Simulation summary

crystal  space group  system  method  remark  result  measured
Bi2Ge2O7  Fd-3m, #227  -  hybrid DFT (HSE06)  -  calculated minimum vertical gap between the valence and conduction bands 4.44 eV; bandgap calculated with spin–orbit coupling (SOC) 3.41 eV  -
Ba2Pd3(021) surface  Cmce, #64  -  DFT (r2SCAN)  -  work function φ 1.95 eV  -
Cs3Mg2F7  I4/mmm, #139  -  r2SCAN+rVV10  -  E_form -3.45 eV atom⁻¹  -
LaBiGa2O6(110) surface  Cmc21, #36  -  DFT (r2SCAN)  -  ionization energy 6.29 eV  -
Zn3(BO3)2  P-1, #2  -  DFT (r2SCAN)  -  E_form -2.08 eV atom⁻¹  -
Zn9O8(OH)F  C2  -  HSE06+D3  -  cell volume per atom 11.4 Å³/atom  -
Mo4Cr4Tc4Si23(2-41) surface  P1, #1  no spin  DFT (r2SCAN)  may be polar  E_surf 2.07 J m-2  -
Ca2Si3O8  P21/c  -  hybrid DFT (HSE06)  -  E_form -3.06 eV atom⁻¹  -
Ag4SnGe3P4H12I8Br4  P1, #1  -  hybrid DFT (HSE06)  -  HSE06 hole complexity factor 1.2; HSE06 hole effective mass along the lightest direction 0.53 m0; HSE06 hole effective mass along the heaviest direction 2.52 m0; smallest HSE06 direct gap between the top two valence bands near the band edge 0.15 eV; assured hole Fermi surface complexity factor (HSE06) 1.2; assured hole density-of-states effective mass (HSE06) 0.92 m0  -
Ra3SnO(10-10) surface  P63/mmc, #194  -  DFT (r2SCAN)  may be polar  E_surf 0.47 J m-2  -
GaVO4  I-4, #82  -  DFT (r2SCAN)  -  calculated band gap E_g 3.74 eV  -
NiAgAl(001) surface  P4mm, #99  slab: large  RPBE  -  E_ad of O using RPBE 1.27 eV  -
Na2Pd2N  P4/mmm, #123  -  DFT (r2SCAN)  -  elastic shear modulus 25 GPa; E-modulus 67 GPa  -
CdP2  Pna21, #33  -  DFT (r2SCAN)  -  cell volume per atom 23.4 Å³/atom  volume 23.07 Å³/atom (diffraction)
Si5O(PO4)6  R-3, #148  -  r2SCAN+rVV10  -  net magnetic moment μ 0.00 μB per atom  -
La3Mo2N6  I4/mmm  (101) surface  DFT (r2SCAN)  -  E_surf 1.19 J m-2  -